Simulation summary

tungsten molybdenum silicide (WMoSi<sub>4</sub>) (C2/m, No. 12), (110) slab, thickness t = 11.9 Å by PBE -> surface energy 2.16 J m⁻²
diamond-cubic germanium, (111) slab, H-capped slab of thickness 6.5 Å by PET-OMat-S (machine-learned potential) -> surface formation energy with respect to the bulk and H<sub>2</sub> molecules 0.213 J m⁻²
Al<sub>3</sub>PAs<sub>2</sub> (P3m1, No. 156) by PBE -> V/N 22.7 Å³ per atom
gallium aluminum sulfide (GaAlS<sub>3</sub>) (C2/m, No. 12), (100) slab, thickness t = 15.1 Å by PBE -> ionization potential 6.24 eV
WZ indium monoarsenide, (10-10) slab, thickness t = 7.5 Å by HSE06 -> calculated min. direct gap 1.379 eV [experiment: InAs (wurtzite, P63mc): band gap 0.48 eV (nanostructure, 10 K, polarized photocurrent spectroscopy)]
Heusler Co2FeGe (Fm-3m), (110) surface, 8.0 Å film by PBEsol -> magnetic moment 1.27 μB/atom
magnesium cadmium zinc oxide (Mg<sub>2</sub>CdZnO<sub>4</sub>) (Cm, No. 8) by PBE -> lowest q = 0 optical phonon frequency ν<sub>opt</sub> (minus sign if imaginary) 78.13 cm-1
KAuS (Cmcm), (100) surface, 9.4 Å film by r2SCAN+D4 -> EA 2.01 eV
thorium nickel phosphide (ThNi<sub>2</sub>P<sub>2</sub>) (P4/nmm, No. 129), (100) slab, thickness t = 10.2 Å by optB86b-vdW (remark: doubtful: it includes the strain energy of another functional's geometry) -> surface energy 1.51 J m⁻²
CoPtCu<sub>5</sub> intermetallic (Cm, No. 8), (010) slab, thickness t = 5.2 Å by PBEsol -> average nearest-neighbor distance 2.396 Å, film thickness measured between the outermost atomic centers 3.844 Å, minimum interatomic distance 2.230 Å
Li2BiSbO6 (R3), neutral Li-on-Bi antisite, 40-atom cell, from the pure elements by PET-OMat-S (machine-learned potential) -> defect formation energy 4.60 eV
matlockite (PbFCl), (100) slab, thickness t = 8.1 Å by HSE06 -> calculated min. direct gap 4.955 eV [experiment: bulk PbFCl (P4/nmm): band gap 5.2 eV (single crystal, reflection spectroscopy)]
carbon (C) (R-3m, No. 166), atomically thin sheet, N = 3 layers by r2SCAN+rVV10 -> vacuum work function 4.36 eV [experiment: C (graphene monolayer, P63/mmc): work function 4.4 eV (monolayer, UPS)]
A15 Nb<sub>3</sub>Ga by PBEsol -> density of states within about 0.4 eV of the Fermi energy 1.294 states/eV per atom
B2 YAu (Pm-3m, No. 221), neutral antisite gold on the yttrium sublattice (Au<sub>Y</sub>), 32-atom host supercell by PBE -> density of states within about 0.4 eV of the Fermi energy 0.644 states/eV per atom
TaMoN2 (P-6m2), neutral Ta-on-Mo antisite, 36-atom cell by PBEsol -> mean outward relaxation of the nearest neighbours around the defect -0.010 Å, largest host-atom relaxation distance 0.015 Å
rock-salt titanium(III) nitride (Fm-3m, No. 225), (001) slab, thickness t = 16.8 Å by LDA -> vacuum work function 3.22 eV [experiment: TiN (Fm-3m): work function 4.7 eV]
YNiAl (P-62m) by r²SCAN -> calculated electronic band gap 0.00 eV
VSnS4 (P2/m), sheet, 2 layers by LDA -> magnetic moment 0.09 μB/atom
vanadium tungsten molybdenum sulfide (V<sub>2</sub>WMoS<sub>8</sub>) (Pmm2, No. 25) by optB88-vdW (remark: doubtful) -> density of states within about 0.4 eV of the Fermi energy 0.476 states/eV per atom
geikielite (magnesium titanium trioxide) (R-3, No. 148), phosphorus substituting for oxygen (P<sub>O</sub>), 16.7% P-doped by r²SCAN -> calculated largest energy gap near the Fermi level 0.903 eV, calculated E<sub>LUMO</sub> − E<sub>HOMO</sub> 0.894 eV [experiment: undoped MgTiO3 (R-3): band gap 3.7 eV (298 K)]
titanium gallium chloride (TiGaCl<sub>6</sub>) (R3, No. 146), atomically thin sheet, 1 layer thick by HSE06 -> largest on-site spin moment 0.808 Bohr magnetons
CdAg intermetallic (P-6m2, No. 187), (11-20) slab, thickness t = 9.0 Å by PBEsol -> vacuum work function 4.15 eV
Zr<sub>3</sub>CN (R3c, No. 161), sulfur substituting for carbon (S<sub>C</sub>), site fraction 1/6 by r2SCAN+D3(BJ)-ATM -> substitution energy -1.45 eV
SnGeS<sub>2</sub> (Pmc2<sub>1</sub>, No. 26), atomically thin sheet, N = 2 layers by HSE06@PBE (remark: doubtful) -> ionization potential 5.19 eV
titanium platinum silicide (Ti<sub>7</sub>PtSi<sub>8</sub>) (Pm, No. 6), gallium substituting for silicon (Ga<sub>Si</sub>) (site 1 of 8), site fraction 1/16 by PBE -> a 6.492 Å, length of lattice vector b 3.705 Å, c 9.977 Å, average nearest-neighbor distance at the 9-coordinate dopant site 2.650 Å, atomic volume change ΔΩ/Ω<sub>0</sub> 0.629 %
griceite (lithium fluoride), chlorine substituting for fluorine (Cl<sub>F</sub>), site fraction 1/27 by PBEsol (remark: doubtful: it includes the strain energy of another functional's geometry) -> substitution energy 3.47 eV
Cd<sub>3</sub>Zn<sub>3</sub>S<sub>4</sub>Se<sub>2</sub> (P3m1, No. 156), arsenic substituting for sulfur (As<sub>S</sub>) (site 1 of 4), site fraction 1/12 by PET-OMat-S (machine-learned potential) -> substitution energy 2.13 eV
eta-Hf<sub>3</sub>N<sub>2</sub>, neutral carbon interstitial defect (C<sub>i</sub>), 35-atom host supercell by r²SCAN -> density of states within about 0.4 eV of the Fermi energy 0.280 states/eV per atom
magnesium aluminum boride (MgAlB<sub>4</sub>) (Immm, No. 71), gallium substituting for aluminum (Ga<sub>Al</sub>), site fraction 1/4 by r²SCAN -> density of states within about 0.4 eV of the Fermi energy 0.134 states/eV per atom
ZrHfBr<sub>4</sub>Cl<sub>2</sub> (C2/m, No. 12) by rev-vdW-DF2 -> average distance from Cl to its 2 nearest neighbors 2.533 Å, average distance from Br to its 2 nearest neighbors 2.686 Å
AgPtCu intermetallic (P3m1, No. 156), gold substituting for platinum (Au<sub>Pt</sub>), 25% Au-doped by revPBE -> density of states within about 0.4 eV of the Fermi energy 0.417 states/eV per atom